DFT results

Compound; Space group; System; Method; Remark; Result; experiment
NaTaN₂; Pmmn; -; r2SCAN+rVV10; -; incompressibility 152 GPa; -
Ca₁₅Sn(CN₂)₁₆; R3̄m; -; B3LYP; -; "calculated band gap with SOC 4.27 eV; density 2.35 g/cm³"; -
Ca₃NF₃; Pm3̄m; -; r2SCAN+rVV10; -; net magnetic moment μ 0.00 μ_B/atom; -
tantalum diarsenide; C2/m; -; r2SCAN meta-GGA; -; "density 10.14 g/cm³; energy relative to the most stable decomposition products -113 meV atom⁻¹; energy of cohesion 5.10 eV atom⁻¹; DOS at the Fermi level 0.07 per eV per atom"; density = 10.34 g/cm³ (NbAs2 type, X-ray density, X-ray diffraction)
RbMgBi; P4/nmm; -; G0W0 with spin-orbit coupling; -; calculated E_g 0.76 eV; -
Pb2Gd2O7; Fd-3m; -; r2SCAN meta-GGA; -; "maximum local magnetic moment 6.87 μB; μ_0M 0.00 T; magnetic energy difference ΔE = E_other − E_FM (lowest-energy other order) -2 meV per magnetic atom"; -
BaPbSe₂; P2₁/c; -; HSEsol; -; calculated E_g 1.83 eV; -
CdPtO₃; Pnma; -; r2SCAN meta-GGA; -; mean atomic volume 11.5 Å³ per atom; -
Cs₇SiAs₇S₁₅; P1; -; r2SCAN+rVV10; -; formation enthalpy -0.79 eV atom⁻¹; -
bismuth sesquioxide; P4̄2₁c; ion: O, by: vacancy, directions: 1; r2SCAN+rVV10 (on a learned potential's structures, which DFT didn't relax again where its forces were small, with any size correction from that potential's own relaxations); here with no correction for the supercell's size; O vacancy migration barrier along the lowest-energy path 0.54 eV; -
Sc₂GeS₄; Pnma; -; HSE06 hybrid DFT; -; calculated E_g 1.88 eV; -
NbVO₄; P2₁/c; -; r2SCAN+U; -; net magnetic moment μ 0.00 μ_B/atom; -
ordered Mg₀.₂₅Cd₀.₅Zn₀.₂₅GeN₂; P4̄; (110)-oriented surface; r2SCAN+rVV10; from the mean of two faces 0.4 eV apart; "depth of the conduction band minimum below the vacuum level in semilocal DFT 4.07 eV; semilocal ionization energy 6.07 eV"; -
ScZrRe3Al; P63mc; -; DFT (PBEsol); -; incompressibility 212 GPa; -
Ti₃Au₂C₂; R3̄m; -; r2SCAN, for its lowest face; -; "surface energy 0.78 J m-2; workfunction ϕ 3.65 eV"; -
CsY₂CuSe₄; Cmcm; -; r2SCAN+rVV10; -; incompressibility 52 GPa; -
MnV3O7; Pnma; -; r2SCAN+U; -; mean atomic volume 12.3 Å³ per atom; -
Nd₂YTaN₄; C2/c; -; r2SCAN meta-GGA; -; "energy relative to the most stable decomposition products 40 meV atom⁻¹; DOS at the Fermi level 0.23 per eV per atom"; -
Cs₃Ga₆Ge₇As₄; F4̄3m; -; r2SCAN+rVV10; -; "shear modulus 40 GPa; Young's modulus of elasticity 95 GPa"; -
Bi2TeF4; Cm; -; r2SCAN+D4; -; net magnetic moment μ 0.00 μ_B/atom; -
Ba2AgO(PO4); Pbcm; -; r2SCAN meta-GGA; -; formation enthalpy -2.58 eV atom⁻¹; -
NaLiSr₄BiAsTe₂; Pmmn; -; r2SCAN+rVV10; -; net magnetic moment μ 0.00 μ_B/atom; -
LiGaGe2N4; I-4; -; HSE06 hybrid DFT; -; calculated E_g 3.84 eV; -
Ca2Zn2ThSi3O12; I41/acd; -; r2SCAN meta-GGA; -; mean atomic volume 11.4 Å³ per atom; -
RbCr3O5; P21/m; -; HSE06 hybrid DFT; -; calculated E_g 4.04 eV; -
Zr₄Ni₂In₅; P2/m; (001)-oriented surface, no spin; r2SCAN meta-GGA; -; E_vac − E_F 4.27 eV; -
AlGeSe₃; R3̄; -; HSE06+D3; -; formation enthalpy -0.65 eV atom⁻¹; -
Ti25WO53; C2; -; r2SCAN+U; -; first-stage gravimetric O₂ release capacity 0.2 %; -
BaNi₂P₄; Immm; (112)-oriented surface, no spin; r2SCAN meta-GGA; -; surface energy γ 0.68 J m-2; -
Tl₃PbRu₄O₁₄; R3̄m; -; r2SCAN meta-GGA; the magnetic order is undecided; "maximum local magnetic moment 1.21 μB; μ_0M 0.00 T; absolute value of the spin polarization at E_F 0.00 %"; -
beryl (Be₃Al₂Si₆O₁₈); -; -; HSE06 hybrid DFT; -; calculated E_g 7.24 eV; band gap = 8.9 eV (single crystal, 300 K, estimate from VUV reflection and luminescence excitation spectra)
Tl₂Hf₄N₃; R3̄m; -; r2SCAN meta-GGA; -; "shear modulus 81 GPa; Young's modulus of elasticity 204 GPa"; -